DFT results

- AgHfPt2 (space group Pmmn): r2SCAN formation energy -0.82 eV atom⁻¹
- zabuyelite (Li2CO3) (space group C2/c): G0W0 from r²SCAN, before the exciton calculated G0W0 band gap without excitonic effects 9.59 eV
- NaAlPo2 (space group I4/mcm), neutral Al vacancy: r²SCAN+rVV10 change in net spin moment caused by a single vacancy 1.2 μB
- Al6C3N2 (space group R-3m): r²SCANh calculated minimum direct energy gap 1.33 eV, crystal density 3.06 g cm⁻³, ΔE vs. competing phases 105 meV/atom [experiment: density = 3.04 g/cm³]
- La2NiPt (space group Amm2): r2SCAN cell volume per atom 24.2 Å³ per atom
- Nb2SSe2 (space group P21/m): r²SCAN+D4, for its lowest face surface energy γ 0.32 J/m2, Φ 4.77 eV
- SrAu5Hg (space group I-4m2): r2SCAN formation energy -0.37 eV atom⁻¹
- Al16Cu16PoS15Se16 (space group C2): r²SCANh calculated band gap 2.40 eV
- Si4Ta3Y2 (100) (space group P21/c): RPBE RPBE adsorption energy of O -1.635 eV
- AsNaTe2Zr2 (space group R-3m): LDA bulk modulus B 62 GPa
- F2HPS (space group P21/c): r²SCAN+rVV10 net spin moment 0.00 μ_B/atom
- NbPt (space group Pmma): r2SCAN calculated band gap 0.00 eV [experiment: NbPt (phase not stated): band gap = 0 eV (a metal, no gap)]
- CIY (space group C2/m): r²SCAN+D4 cell volume per atom 24.9 Å³ per atom [experiment: volume = 24.03 Å³/atom (diffraction)]
- Sc3Ga5O12 (space group Ia-3d): an optimally tuned hybrid (PBE-based) tuned short-range Hartree–Fock exchange fraction 26.9 %, mean-square spread of the Wannier orbital chosen for optimal tuning 1.12 Å²
- Cr3NRh (100) (space group Pm-3m): PBEsol surface energy 2.45 J/m2
- CdMgP4Sn2 (space group I-4): r2SCAN lowest antisite pair formation energy 0.01 eV
- Mn3Ni (111) (space group P-4m2), slab: large: r2SCAN DFT-r2SCAN adsorption energy of atomic hydrogen -0.68 eV, DFT-r2SCAN adsorption energy of atomic nitrogen -0.99 eV, difference in adsorption energies (H minus N) at the r²SCAN level 0.31 eV
- AgAlO8Si3 (010) (space group P-1): r2SCAN surface energy 1.30 J/m2
- YAgBi2 (space group P4/nmm), (111) surface: r2SCAN work function φ 4.08 eV
- Ag16Al7Ga8ScSe32 (space group I-4): HSEsol calculated band gap including spin-orbit coupling 1.81 eV, crystal density 5.39 g cm⁻³, ΔE vs. competing phases 13 meV/atom
- Ag2In3 (10-10) (space group P-3m1): r2SCAN (remark: perhaps lowered by a distortion) surface energy 0.50 J/m2
- Ca2O4Zr (space group Pbam): r²SCAN+rVV10 cell volume per atom 13.1 Å³ per atom
- InY2 (space group P63/mmc), Vac_In×, In-rich: PBEsol energy of formation 2.42 eV
- Ba3O7Sr4 (space group Immm): r2SCAN cell volume per atom 19.0 Å³ per atom
- Br3RbSc (space group P63/mmc): r²SCAN+rVV10 elongation ratio of the Wulff shape 2.58, flatness of the minimum-surface-energy crystal shape 1, fractional area of the dominant set of symmetry-equivalent faces on the Wulff polyhedron 74 %, weighted surface energy γ̄ (Wulff shape) 0.22 J/m2, formation energy ΔEf for a 5 nm crystallite -1.822 eV atom⁻¹, degree of sphericity of the equilibrium crystal habit 0.83
- neptunium triiodide (space group Cmcm): r²SCAN+rVV10 cell volume per atom 37.8 Å³ per atom
- CoSnY (space group Pnma): r2SCAN average energy of a set of vacancies 1.54 eV
- As4O11Ta2 (space group P-1): r2SCAN (remark: with most of the surface rearranged) elongation ratio of the Wulff shape 1.34, flatness of the minimum-surface-energy crystal shape 1.27, fractional area of the dominant set of symmetry-equivalent faces on the Wulff polyhedron 36 %, weighted surface energy γ̄ (Wulff shape) 0.335 J/m2, formation energy ΔEf for a 5 nm crystallite -1.937 eV atom⁻¹, degree of sphericity of the equilibrium crystal habit 0.82
- CoPb15S48 (space group Cm): r²SCAN+rVV10 crystal density 4.75 g cm⁻³, ΔE vs. competing phases 100 meV/atom, atomisation energy per atom 3.35 eV atom⁻¹
- GaHf2P2Sb (space group P-4m2): r²SCAN+rVV10 cell volume per atom 18.8 Å³ per atom
- B2Gd3Ni7 (space group P63/mmc): r2SCAN elongation ratio of the Wulff shape 1, flatness of the minimum-surface-energy crystal shape 1.092, fractional area of the dominant set of symmetry-equivalent faces on the Wulff polyhedron 39 %, weighted surface energy γ̄ (Wulff shape) 1.64 J/m2, formation energy ΔEf for a 5 nm crystallite -0.272 eV atom⁻¹, degree of sphericity of the equilibrium crystal habit 0.96
- Al3EuPd2 (20-21) (space group P6/mmm): r2SCAN surface energy 1.29 J/m2